Simulation summary

Compound, Space group, Case, Theory, Remark, Result, expt.
La2In, "P63/mmc, no. 194", -, revPBE, -, electronic DOS in a window of about ±0.2 eV centered on the Fermi energy 1.468 states/eV per atom, -
ordered TlMg0.5Zn0.5H3, "Fm-3m, no. 225", +2.4% (110) biaxial strain, GGA-PBE, -, atomic volume 13.4 Å3/atom, -
Ta2O5, "Pbam, no. 55", -, SevenNet-l3i5+D3(BJ) (machine-learned potential), -, total energy with respect to the I4/mmm structure -72.34 meV atom⁻¹, -
ordered Sn0.5Ge0.5S0.5Se1.5, "P3m1, no. 156", -, GGA-PBE, -, computed minimum vertical band gap 0.642 eV, -
ordered Sc0.75Al0.25N, "I4/mmm, no. 139", -0.5% (001) biaxial strain, GGA-PBEsol, without LO-TO splitting, ω_max(Γ) 587 1/cm, -
ordered CdSn0.5Ge0.5O3, "R3, no. 146", under 4 GPa, DFT-LDA, doubtful, computed band-gap energy 1.16 eV, -
Co3Cu4, "R-3m, no. 166", +3% (0001) biaxial strain, PET-OMat-S (machine-learned potential), -, atomic volume 11.8 Å3/atom, -
MoReS2Se2, "P-6m2, no. 187", +0.5% (0001) biaxial strain, DFT-LDA, -, electronic DOS in a window of about ±0.2 eV centered on the Fermi energy 0.505 states/eV per atom, -
ordered In0.5Ga0.25Al0.25N, "I-4, no. 82", +1.5% (001) biaxial strain, PBE0@PBE, -, computed band-gap energy 2.51 eV, -
rutile SnO2, -, +2% (110) biaxial strain, DFT-LDA, -, atomic volume 12.1 Å3/atom, unstrained SnO2 (P42/mnm): volume 11.92 Å³/atom (diffraction)
NbW3Se8, "Imm2, no. 44", -4.5% uniaxial strain parallel to [001], PBE+D3(BJ), doubtful, electronic DOS in a window of about ±0.4 eV centered on the Fermi energy 0.291 states/eV per atom, -
TaHfC2, "P-6m2, no. 187", -, RPBE, -, electronic DOS in a window of about ±0.2 eV centered on the Fermi energy 0.546 states/eV per atom; Fermi-surface average of vF 4.045 10⁵ m/s, -
In2AlN3, Cmc21, -, GGA-PBEsol, -, atomic volume 13.5 Å3/atom, -
Zr3GeO8, "I-42m, no. 121", -, HSE06@PBE, -, computed band-gap energy 6.10 eV, -
wurtzite AlP, -, -, r²SCAN, -, Hill-averaged shear modulus GH 49.90 GPa; polycrystalline Young's modulus (Hill) 126.4 GPa; elastic tensor component C11 163.8 GPa; elastic tensor component C12 61.62 GPa; elastic tensor component C13 44.01 GPa, -
PdAu5Sn2, "Pmm2, no. 25", -, PET-OMat-S (machine-learned potential), -, formation energy per atom -0.16 eV/atom, -
MgSnO3, "Pnma, no. 62", -, GLLB-SC, -, computed band-gap energy 4.68 eV, "MgSnO3 (phase not stated): optical gap 3.38 eV (film, direct allowed, spray-deposited from 1:1 Mg:Sn solution, annealed at 500 C, Tauc plot)"
ordered W0.5Mo0.5GeSi, "Cm, no. 8", -, PET-OMat-S (machine-learned potential), without LO-TO splitting, ω_max(Γ) 377 1/cm, -
1T-PtSe2, "P-3m1, no. 164", -, GGA-PBE, -, electronic DOS in a window of about ±0.2 eV centered on the Fermi energy 0.221 states/eV per atom, -
anatase HfO2, "I41/amd, no. 141", -, HSE06@PBE, -, computed minimum vertical band gap 6.624 eV, "HfO2 (monoclinic, P21/c): smallest direct gap 5.61 eV (powder, 300 K, diffuse reflectance)"
orthorhombic PbF2, -, +1.2% (001) biaxial strain, PBE0@PBE, -, computed band-gap energy 6.28 eV, "unstrained PbF2 (cubic, Fm-3m): band gap 5.0 eV"
RhNi2, "P-3m1, no. 164", -, GGA-PBEsol, -, electronic DOS in a window of about ±0.2 eV centered on the Fermi energy 1.665 states/eV per atom; Fermi-surface average of vF 2.699 10⁵ m/s; electron spin polarization in an energy window around EF -42.25 %; maximum site-projected spin moment 0.758 μ_B, -
ScInN2, P-3m1, -, GGA-PBE, -, electron band mass 0.38 m_0, -
Zr2VRu3Si3, "Amm2, no. 38", -, GGA-PBE, -, electronic DOS in a window of about ±0.2 eV centered on the Fermi energy 0.624 states/eV per atom; electron spin polarization in an energy window around EF 21.48 %; maximum site-projected spin moment 0.978 μ_B, -